Computed values

| formula | symmetry | system | observed | theory | volume [Å³/atom] |
|---|---|---|---|---|---|
| WO3 | P-421m | -1.6% uniaxial strain along [001] | unstrained WO3 (P21/c): volume = 13.24 Å³/atom (diffraction) | HSE | 13.8 |